Compound, Space group, Case, observed, Theory, Remark, Calculated VBM–CBM gap [eV]
Ge3 O8 Si1, "C2/m, monoclinic", -, -, HSE, -, 3.80
Ge2 N4 Si1, "P21/m, monoclinic", "+3% shear, axes [001] and [010]", -, HSE06@PBE, -, 4.10
magnesium cadmium selenide MgCdSe2, "P3m1, trigonal", -, -, r²SCAN, -, 1.90
NaLiBi2O6, R3, -, -, GGA-PBEsol, -, 0.67
Na6LiCuS4, C2/m, -, -, r2SCAN+D4, -, 2.62
lead platinum fluoride PbPtF6, "R-3m, rhombohedral", -, -, HSE06@PBE, -, 3.74
Cd1 Ge1 O4 Zn1, "Imma, orthorhombic", -, -, r2SCAN0, -, 3.59
Al1 As2 Ga2 P1, "Imm2, orthorhombic", -1.2% [001] uniaxial strain, -, HSE06@PBE, -, 1.88
YTiFe2Co2, Imm2, -, -, GGA-PBE, doubtful, 0.00
HfO2, P42/nmc, -1% biaxial strain in the (001) plane, "unstrained HfO2 (monoclinic, P21/c): band gap = 5.8 eV", DFT-LDA, -, 4.49
As1 Cu1 H2 O4, "Pna21, orthorhombic", -, -, DFT-LDA, -, 0.23
indium aluminum phosphide InAlP2, "P-4m2, tetragonal", -1% [001] uniaxial strain, "In0.5Al0.5P (zincblende random alloy, F-43m): smallest direct gap = 2.6 eV (film, low-temperature optical absorption)", GW (G0W0 from PBE), -, 2.28